compound	space group	case	method	remark	computed band gap [eV]	experiment
GaAl2N3	I-4m2, tetragonal	under biaxial strain of -3% in the (001) plane, other dimensions fixed	HSE06@PBE	-	4.46	GaAl2N3 (alloy, P63mc): band gap = 4.87 eV (film, optical transmittance and reflectance)
Rb2H2Te	C2/c, monoclinic	under biaxial strain of +1.6% in the (100) plane, other dimensions fixed	mBEEF	-	3.60	-
B5N4P	I-4, tetragonal	-	SOGGA11-X	-	6.23	-
ScMoB2	Amm2, orthorhombic	-	HSE	-	0.00	-
Sc4GaN5	I4/m, tetragonal	-	HSE	-	1.60	-
Sc2GaAl2N5	R3m, rhombohedral	fixed Sc2InAl2N5 cell	GGA-PBEsol	-	0.72	-
ScZr4Cd	Cmmm	-	HSEsol	doubtful: it relaxed to a cell whose proportions differ from the given one's by over 8%	0.00	-
trigonal BaSi2	P-3m1	-1.5% biaxial strain in the (0001) plane	r2SCAN+D3(BJ)	-	0.00	unstrained BaSi2 (Pnma): band gap = 1.3 eV